DFT results

TaIn2O4 (Imma) was studied in SevenNet-0 (machine-learned potential) (remark: doubtful: it relaxed to a cell whose proportions differ from the given one's by over 8%; without LO-TO splitting), where its highest-frequency Γ mode without LO–TO splitting equals 654 cm^-1. Within PET-OMat-S (machine-learned potential), Pd3AuSn6 (R-3m) (remark: without LO-TO splitting) is found to have a highest-frequency Γ mode without LO–TO splitting of 159 cm^-1. Ni2Cu2Al3 (I4mm) was studied in PET-OMat-S (machine-learned potential) (remark: without LO-TO splitting), where its highest-frequency Γ mode without LO–TO splitting equals 337 cm^-1. BaBi2 (P2_1/m) was studied in PBEsol (remark: without LO-TO splitting), where its highest-frequency Γ mode without LO–TO splitting equals 111 cm^-1. Within PET-OMat-S (machine-learned potential), Pd6Ge2Si (P-62m) (remark: without LO-TO splitting) is found to have a highest-frequency Γ mode without LO–TO splitting of 343 cm^-1. SnGe2SeTe2 (Immm) was studied in PET-OMat-S (machine-learned potential) (remark: without LO-TO splitting), where its highest-frequency Γ mode without LO–TO splitting equals 120 cm^-1. RuPd4Zn5 (P4/mmm) was studied in PET-MAD-S 1.6 (machine-learned potential) (remark: without LO-TO splitting), where its highest-frequency Γ mode without LO–TO splitting equals 220 cm^-1. Within PBEsol, Ge2N2O (Imm2) (+2% biaxial strain parallel to (100)) (remark: without LO-TO splitting) is found to have a highest-frequency Γ mode without LO–TO splitting of 869 cm^-1. Ta7Ni (I4/mmm) was studied in MACE-MPA-0 (machine-learned potential) (remark: without LO-TO splitting), where its highest-frequency Γ mode without LO–TO splitting equals 137 cm^-1. Within SevenNet-0 (machine-learned potential), PbTiGe2O7 (C2) (remark: without LO-TO splitting) is found to have a highest-frequency Γ mode without LO–TO splitting of 812 cm^-1. Within PET-OMat-S (machine-learned potential), In4SnC2Se (P-6m2) (remark: without LO-TO splitting) is found to have a highest-frequency Γ mode without LO–TO splitting of 377 cm^-1. Within MACE-MPA-0 (machine-learned potential), ScTaNb (P3m1) (remark: without LO-TO splitting) is found to have a highest-frequency Γ mode without LO–TO splitting of 150 cm^-1. Rb2PdH6 (Fm-3m) was studied in PBEsol0 (remark: without LO-TO splitting), where its highest-frequency Γ mode without LO–TO splitting equals 2020 cm^-1. Within PET-OMat-S (machine-learned potential), IrPt4Al5 (P4/mmm) (remark: without LO-TO splitting) is found to have a highest-frequency Γ mode without LO–TO splitting of 366 cm^-1. Within SevenNet-l3i5 (machine-learned potential), Mn2Zr2CGe2 (I4/mmm) (remark: without LO-TO splitting) is found to have a highest-frequency Γ mode without LO–TO splitting of 525 cm^-1. Within MACE-MPA-0 (machine-learned potential), NiPt7Sn (Imm2) (remark: without LO-TO splitting) is found to have a highest-frequency Γ mode without LO–TO splitting of 170 cm^-1. Within PET-OMat-S (machine-learned potential), Ti5VAlC3 (R3m) (remark: without LO-TO splitting) is found to have a highest-frequency Γ mode without LO–TO splitting of 675 cm^-1. Within SevenNet-l3i5 (machine-learned potential), LiAgHgSiTe4 (Pc) (remark: without LO-TO splitting) is found to have a highest-frequency Γ mode without LO–TO splitting of 345 cm^-1. Within MACE-MPA-0 (machine-learned potential), TiMo2CrN4 (P3m1) (remark: without LO-TO splitting) is found to have a highest-frequency Γ mode without LO–TO splitting of 567 cm^-1. Within SevenNet-0 (machine-learned potential), Sc4SnSiS2 (I-4m2) (remark: without LO-TO splitting) is found to have a highest-frequency Γ mode without LO–TO splitting of 293 cm^-1. Si20H46N2O2Zn2 (P-1) was studied in rVV10 (remark: without LO-TO splitting), where its highest-frequency Γ mode without LO–TO splitting equals 2207 cm^-1. BaScGeF (P4/nmm) was studied in PET-MAD-S 1.6 (machine-learned potential) (remark: without LO-TO splitting), where its highest-frequency Γ mode without LO–TO splitting equals 269 cm^-1. Within BEEF-vdW, GaBPAs (R3m) (+2.4% biaxial strain in the (0001) plane) (remark: without LO-TO splitting) is found to have a highest-frequency Γ mode without LO–TO splitting of 693 cm^-1. LaRh2P (Cmmm) was studied in MACE-MPA-0 (machine-learned potential) (remark: without LO-TO splitting), where its highest-frequency Γ mode without LO–TO splitting equals 413 cm^-1. CdTiN2 (I-42d) was studied in PBEsol (remark: without LO-TO splitting), where its highest-frequency Γ mode without LO–TO splitting equals 783 cm^-1. Within PET-OMat-S (machine-learned potential), Ta2Cr3Cu (R-3m) (remark: without LO-TO splitting) is found to have a highest-frequency Γ mode without LO–TO splitting of 354 cm^-1. Within r²SCAN, Ni3Ti-type ZrPd3 (remark: without LO-TO splitting) is found to have a highest-frequency Γ mode without LO–TO splitting of 212 cm^-1. Within r²SCAN, CuNb (Pm-3m) (remark: without LO-TO splitting) is found to have a highest-frequency Γ mode without LO–TO splitting of 159 cm^-1. Within GFN1-xTB (tight binding), Sn3Si4Ge7 (R3m) (R3m chemical order, 29% hetero-pairs) (remark: without LO-TO splitting) is found to have a highest-frequency Γ mode without LO–TO splitting of 345 cm^-1. Ca4ZnO5 (I4) was studied in MACE-MPA-0 (machine-learned potential) (remark: without LO-TO splitting), where its highest-frequency Γ mode without LO–TO splitting equals 426 cm^-1. C2H6O6 (P2_1/c) (P = 6 GPa) was studied in HSE06+D3 (remark: without LO-TO splitting), where its highest-frequency Γ mode without LO–TO splitting equals 3181 cm^-1. In experiments on C2H6O6 (P21/c) at ambient pressure, the highest zone-centre phonon is 3498 cm⁻¹ (295 K, polarized infrared reflectance). Within HSE06, PbSiGe2 (Pmm2) (remark: without LO-TO splitting) is found to have a highest-frequency Γ mode without LO–TO splitting of 357 cm^-1.